Y6Pt13Ga4 (Im-3m): calculated and measured properties

Lattice constant a. Calculations give 9.497 Å with r²SCAN. In the lab it is 9.447 Å (293 K, diffraction).

Volume. Calculations give 18.63 Å³/atom with r²SCAN. Experiment gives 18.33 Å³/atom (293 K, diffraction).